DFT results

Experiment gives Pb2Bi2Te5 (P-3m1) a formation enthalpy of -225 kJ/mol. Within r2SCAN+rVV10, Pb2Bi2Te5 (Cm) (remark: doubtful: it includes the strain energy of another functional's geometry) is found to have an energy of formation of -0.30 eV/atom. Measurements on WMoS2Se2 (alloy, P63/mmc) find an optical gap of 1.74 eV (nanostructure, UV-Vis absorbance). Within DFT-r2SCAN, WMoS2Se2 (R3m) (at 1 GPa) is found to have a theoretical band gap of 0.65 eV. Within DFT-PBE, a 2D sheet of Sn3GeS4 (remark: doubtful) is found to have an ionization energy of 4.60 eV. Measurements on SrO2 (I4/mmm) find a volume of 13.76 Å³/atom (diffraction). SrO2 (I4/mmm) was studied in PET-OMat-S (machine-learned potential), where its volume equals 14.5 Å³/atom.